With GGA-PBE, we obtain for orthorhombic YSc₆InN₈ (space group Cmmm, #65) a mean electron effective mass of 0.27 m_e.
With PBE+D3(BJ), we obtain for Ga2B2N3P (space group P3m1) a volume of 12 Å³/atom.
Calculations on tetragonal Ge₃Si (space group P4̄m2, #115) with GGA-PBEsol yield a lowest optical phonon at the zone centre (negative if imaginary) of 80.90 cm⁻¹.
Calculations on tetragonal PbSrTi₂O₆ (space group P4mm, #99) with GW (G0W0 from PBE) yield a calculated smallest direct gap of 3.943 eV.
Calculations on trigonal BaSrHgBi₂ (space group P3m1, #156) with PET-OMAD-S (machine-learned potential) yield a formation energy of -0.7 eV/atom.
With MS2, we obtain for hexagonal MoSeTe (space group P6̄m2, #187) (remark: doubtful: it includes the strain energy of another functional's geometry) a formation energy of -0.5 eV/atom.
With HSE06@PBE, we obtain for rhombohedral Li₂GeWO₆ (space group R3̄, #148) (under biaxial strain of +3.6% in the (101̄0) plane, other dimensions fixed) a calculated smallest direct gap of 4.227 eV.
With GLLB-SC, we obtain for tetragonal Zn₃S₂Se (space group I4̄m2, #119) (-1.5% biaxial strain parallel to (001)) a hole mass (harmonic mean over directions) of 0.370 m_e.
Calculations on Cs2S (space group Fm-3m) with LDA yield a volume of 40 Å³/atom. Experiment gives Cs2S (Pnma) a volume of 39.93 Å³/atom (diffraction).
Calculations on MoAl (space group Cmmm) with GGA-PBEsol yield a volume of 15 Å³/atom.
Calculations on tetragonal Pb₂SnNbO₆ (space group P4/mmm, #123) with BLYP yield a density of states within about 0.2 eV of the Fermi level of 0.390 states/eV per atom.
With HSE06@PBE, we obtain for hexagonal LaH₂F (space group P6/mmm, #191) (+0.8% uniaxial deformation along [112̄0]) a calculated smallest direct gap of 3.245 eV.
With PBE+U, we obtain for monoclinic ZnVF₅ (space group C2/c, #15) a formation energy of -2.9 eV/atom.
Calculations on antiperovskite Mn₃GaC with LDA yield a volume of 10 Å³/atom. In the lab, it shows a volume of 11.83 Å³/atom (diffraction).
With PET-MAD-S 1.6+D3(BJ) (machine-learned potential), we obtain for trigonal TiSnS₄ (space group P3̄m1, #164) (remark: without LO-TO splitting) a highest zone-center phonon frequency of 385 cm-1.
With GGA-PBEsol, we obtain for rhombohedral La₅YO₉ (space group R3, #146) (+2.4% biaxial strain parallel to (0001)) a mean electron effective mass of 1.17 m_e.